First-principles data

hexagonal LiO in P63/mmc (-0.75% uniaxial strain along [1-100]) was studied in hybrid DFT (HSE06), where its cell volume per atom equals 8.0 A^3/atom. Measurements on unstrained LiO (P63/mmc) find a volume of 8.47 Å³/atom (diffraction).

LiAl₂NbO₆ in R3, No. 146 was studied in DFT (PBEsol) (remark: without LO-TO splitting), where its highest Γ-point phonon frequency equals 733 cm⁻¹.